Within PBE, TiN (in the HfN lattice) is found to have an average DOS within approximately ±0.2 eV of the Fermi level of 0.572 states/eV per atom, a mean magnitude of the group velocity on the Fermi surface of 5.575 10⁵ m/s, a Voigt–Reuss–Hill shear modulus of 95.16 GPa, an isotropic Young's modulus in the Voigt–Reuss–Hill (VRH) scheme of 219.9 GPa, an elastic stiffness constant C11 of 188.2 GPa and an elastic stiffness constant C12 of 65.51 GPa. In the lab, unstrained TiN (NaCl type, Fm-3m) shows a Young's modulus of 390 GPa. In the lab, unstrained TiN (cubic, Fm-3m) shows a shear modulus of 192 GPa.

CdTi4P4S (I4/mmm, No. 139) (under an applied pressure of 16 GPa) was studied in MACE-MPA-0 (machine-learned potential), where its volume equals 16.2 Å^3/atom.

NbMo3S8 (P-6m2, No. 187) (+1.5% strain applied along the [0001] axis) was studied in LDA, where its volume equals 17.3 Å^3/atom.

Within TPSS, HfZrIrP (Pm, No. 6) (remark: doubtful: it includes the strain energy of another functional's geometry) is found to have a heat of formation of -1.07 eV atom⁻¹.

Within Stillinger-Weber (force field), Hg3S2Se (P3m1) (at 3 GPa) is found to have a bulk modulus B of 72 GPa.

Mn2Co2Ta2O9 (P-3c1, No. 165) was studied in r2SCAN, where its theoretical gap between occupied and unoccupied bands at the sampled k-points (may overestimate the band gap, reported as 0 below 0.1 eV) equals 1.45 eV.

Within SevenNet-0 (machine-learned potential), ErGa2 (P6/mmm, No. 191) (remark: doubtful: it relaxed to a cell whose proportions differ from the given one's by over 8%) is found to have a volume of 20.6 Å^3/atom. As measured, ErGa2 (P6/mmm) has a volume of 20.26 Å³/atom (diffraction).

SnHfS4 (P-3m1, No. 164) (in the SnPtS4 lattice) was studied in PBE+D3(BJ), where its electron effective mass m* equals 0.44 mₑ.

Within PBEsol, In3AlP2Sb2 (R3m, No. 160) (-1% strain applied along the [11-20] axis) is found to have a theoretical bandgap energy of 0.00 eV.

Within PBEsol, Cr2VAs2I2 (C2/m) (+1.6% uniaxial strain along [001]) is found to have a longest As–X distance (X = first-shell neighbor) of 2.497 angstrom and an average lateral strain of -0.311 %.

TaIrSi2 (Pmn21) was studied in PET-MAD-S 1.6 (machine-learned potential) (remark: without LO-TO splitting), where its highest Γ-point phonon frequency equals 381 cm-1.

V4Zn5 (I4/mmm, No. 139) (+1.6% equibiaxial strain in (001)) was studied in PBEsol, where its lattice parameter a equals 8.871 angstrom, its unit-cell edge length c equals 3.100 angstrom, its density equals 7.225 g/cm3, its mean nearest-neighbour distance equals 2.532 angstrom, its minimum first-shell distance around V equals 2.501 angstrom and its longest V–X distance (X = first-shell neighbor) equals 3.100 angstrom. Experiment gives unstrained V4Zn5 (I4/mmm) a = 8.91, c = 3.224 Å (diffraction).

Within PET-MAD-S 1.6 (machine-learned potential), CsTlAs2F12 (P-1, No. 2) (remark: without LO-TO splitting) is found to have a highest Γ-point phonon frequency of 724 cm-1.

Cd2Zn5S6Se (R3m, No. 160) was studied in PBE, where its mh* (harmonic average over directions) equals 0.429 mₑ.

Within PBE, Cu3Co (Fm-3m, No. 225) (remark: not the ground state) is found to have a density of 8.778 g/cm3, a mean nearest-neighbour distance of 2.484 angstrom, a lattice parameter a of 5.737 angstrom and a Co-site bond length averaged over the 8 nearest neighbours of 2.484 angstrom.

Within PBEsol, CdZnTe2 (P3m1) (+1.5% uniaxial strain along [11-20], other dimensions held) is found to have an E_strain of 1.286 meV atom⁻¹ and a uniaxial normal stress (compression negative) of 0.994 GPa.